DFT results

orthorhombic Pb₄C₃Ge (No. 38); GGA-PBEsol; volume: 21.6 Å³/atom
orthorhombic TaW₃S₈ (No. 25); r²SCAN+D3(BJ); volume: 18.3 Å³/atom
orthorhombic lithium manganese phosphate (LiMnPO₄) (No. 62), [001] axis strained uniaxially by -1.5%; PET-OMat-S (machine-learned potential) (remark: not the ground state); volume: 11.1 Å³/atom [expt.: unstrained LiMnPO4 (Pnma): volume = 10.81 Å³/atom (diffraction)]
tetragonal RhTaO₄ (No. 109); r2SCAN meta-GGA; volume: 11.3 Å³/atom
monoclinic YScNb₂O₈ (No. 3), under biaxial strain of -1.5% in the (001) plane; MACE-MPA-0 (machine-learned potential); volume: 12.4 Å³/atom
monoclinic Sc₂TaNbO₈ (No. 3), [001] axis strained uniaxially by -2.25%; GGA-PBE; volume: 11.8 Å³/atom
hexagonal TaGe (No. 194), at 4 GPa, starting from the wurtzite structure; vdW-DF-cx; volume: 20.9 Å³/atom
trigonal CuGeSb₂Te₅ (No. 156), [1-100] axis strained uniaxially by -0.5%; rev-vdW-DF2; volume: 28.2 Å³/atom